Simulation summary

LaGeSn (space group I-4m2, #119) by r2SCAN (remark: doubtful: it includes the strain energy of another functional's geometry) → formation energy -0.66 eV per atom
Al2O3 (space group Cmc21, #36) by PBEsol → electron effective mass 0.44 electron masses
ZrSeTe, two-dimensional (2D) nanosheet, two layers, parallel, Se over Se by LDA → density of states within about 0.2 eV of the Fermi level 0.264 states/eV per atom
rock-salt LiCl by r2SCAN → volume 16.7 Å³ per atom; vs expt.: volume = 17.00 Å³/atom (diffraction)